According to r2SCAN+D3(BJ), TiSnS3Se (Pm) has an energy of formation of -0.96 eV per atom. At the r2SCAN+SOC level, TiHfCN (Pmm2, #25) shows a density of states within about 0.2 eV of the Fermi level of 0.576 states/eV per atom and a mean Fermi velocity of 2.840 10⁵ m/s. At the PBEsol level, LaCoSi3 (I4mm) shows a resistivity times mean free path, ρλ (along c) of 20.57 10⁻¹⁶ Ω m². At the PBEsol level, TiMo2Al (Ama2) shows a bulk modulus of 194 GPa. According to HSE06, MgBeZn2O4 (I-42m, #121) has a calculated band gap of 3.96 eV. According to PBEsol, Zr2MoAu (Fm-3m) (on the lattice of Ti2MoAu) has a lowest optical phonon at the zone centre (negative if imaginary) of 179.5 cm⁻¹. At the PBEsol+DMFT level, MoCuAl2 (P4/mmm, #123) shows a largest lasting moment of a d shell in the paramagnet of 0.351 μB, a largest instantaneous moment of a d shell of 1.717 μB and a mass enhancement of the quasiparticles of 1.313. According to HSE06, Bi2S3 (R-3c) has a volume of 27.9 Å³ per atom. As measured, Bi2S3 (Pnma) has a volume of 25.11 Å³/atom (diffraction). At the MACE-MPA-0 (machine-learned potential) level, ScAlN2 (R-3m) (+3% biaxial strain in the (0001) plane) shows a volume of 10.5 Å³ per atom. According to mBEEF, MgY4Se7 (Cm, #8) (remark: doubtful: it includes the strain energy of another functional's geometry) has an energy of formation of -1.93 eV per atom. At the HSE06 level, Ba2TiFeO6 (Fm-3m, #225) shows a net moment of 0.40 μB per atom. According to r2SCAN, Sr2ZnSbBi (Pmmn) (remark: doubtful: the gap is so narrow that the bands may be crossed or inverted) has a calculated smallest direct gap of 0.070 eV. At the r2SCAN+SOC level, ZrIr2Zn (P4/mmm, #123) shows an energy of formation of -0.71 eV per atom. At the r2SCAN+rVV10 level, TaNbW3 (I4mm) shows an energy of formation of -0.07 eV per atom. According to BEEF-vdW, Pt6Ag2B (Fm-3m, #225) (remark: doubtful) has a density of states within about 0.2 eV of the Fermi level of 0.895 states/eV per atom. According to PET-OMAD-S (machine-learned potential), ZrAuGe2 (P4/mmm) has an elastic constant C44 of 49.28 GPa and a Poisson's ratio (Hill average) of 0.381.